At the DFT-r2SCAN level, tetragonal SeTeZn2 in P-4m2, #115 shows a formation energy of -0.69 eV per atom.
At the vdW-DF-cx level, orthorhombic CGe2PbSi2 in Imm2, #44 shows a computed band gap of 0.00 eV.
According to PET-MAD-S 1.6+D3(BJ) (machine-learned potential), trigonal AlGa2P3 in P3m1, #156 (P3m1 chemical order, 17% hetero-pairs) has a volume of 20.1 Å³ per atom.
At the PET-OMAD-S (machine-learned potential) level, GaAlN2 in R3m shows a bulk modulus of 188 GPa.
When unstrained In2O3 (R-3c) is measured, the volume is 12.61 Å³/atom (diffraction). At the DFT-PBEsol level, monoclinic In2O3 in C2/m, #12 (-1% uniaxial deformation along [001]) shows a volume of 13.2 Å³ per atom.
At the DFT-PBE level, Co2AlNi in P-6m2 shows a volume of 11.7 Å³ per atom.
According to r2SCAN+rVV10, monoclinic SSeZr in C2/m, #12 has a computed smallest direct gap of 0.980 eV.
According to DFT (LDA), trigonal PbSeTeZn in P3m1, #156 (in the unit cell of PbCdSeTe) has a computed smallest direct gap of 1.044 eV.
At the DFT-PBE level, Hf6BiSb in P-6m2 shows a volume of 22.2 Å³ per atom.
According to SevenNet-l3i5 (machine-learned potential), rhombohedral Au3LiO2 in R-3m, #166 has a lowest optical phonon at the zone centre (negative if imaginary) of -105.7 cm⁻¹.
At the DFT-PBEsol level, a 2D form of MoO5V (uniaxial strain εyy = -2%, y in-plane and ⊥ shortest lattice vector) shows a mean distance to the nearest neighbour of 1.713 Å, a height between the outermost atoms of 6.306 Å, a shortest distance from Mo to its first shell of neighbours of 1.773 Å, a longest distance from Mo to its first shell of neighbours of 1.773 Å and a transverse strain in the plane of -0.271 %.
At the DFT-PBEsol level, TaNbN2 in Imm2 shows a formation energy of -1.31 eV per atom.
At the r2SCAN+rVV10 level, Sn2PtS3Se3 in Cm (+2.4% biaxial strain in the (001) plane) shows an energy relative to the unstrained cell of 12.42 meV/atom and a mean in-plane stress, positive in tension of 3.487 GPa.
Experimentally, Ag (P63/mmc) has a volume of 17.81 Å³/atom (diffraction). According to DFT-PBEsol, hcp Ag has a volume of 16.7 Å³ per atom.
According to Tersoff (force field), 4H-SiC in P63mc (+2% uniaxial strain along [11-20], other dimensions held) has an energy relative to the unstrained cell of 6.141 meV/atom and a uniaxial stress, positive in tension of 9.389 GPa.
At the CHGNet 0.3.0 (machine-learned potential) level, hexagonal BeGa in P-6m2, #187 (P = 8 GPa) shows a volume of 12.1 Å³ per atom.
At the DFT-PBE level, monoclinic AsNb8P7 in C2, #5 shows a formation energy of -1.00 eV per atom.
At the DFT-PBEsol level, Ca2SnZrO6 in Fm-3m (at 15 GPa) shows a volume of 12.4 Å³ per atom.
According to DFT-r2SCAN, orthorhombic Ge2HfSi2Ti in F222, #22 (under biaxial strain of +2.4% in the (001) plane, other dimensions fixed) has a density of states within about 0.2 eV of the Fermi level of 0.337 states/eV per atom, an energy relative to the unstrained cell of 15.18 meV/atom and a mean in-plane stress, positive in tension of 5.933 GPa.
At the MACE-MPA-0 (machine-learned potential) level, rhombohedral Ag2AlBO6Zr in R3m, #160 shows a volume of 13.2 Å³ per atom.
According to DFT-PBE, LiAlO2 in P63/mmc has an energy relative to the P3m1 structure of -32.92 meV/atom.
According to DFT-PBE, orthorhombic NbO4Ru in Cmmm, #65 (-2.4% uniaxial deformation along [010]) has a density of states within about 0.2 eV of the Fermi level of 0.622 states/eV per atom.
At the DFT-PBEsol level, a 2D form of GaIn3SSe3 (both in-plane lattice constants changed by -0.75%) shows an electron effective mass of 0.21 electron masses.
According to vdW-DF-cx, trigonal LiNbO3 (Cc input geometry) has an energy relative to the R-3 structure of -17.10 meV/atom.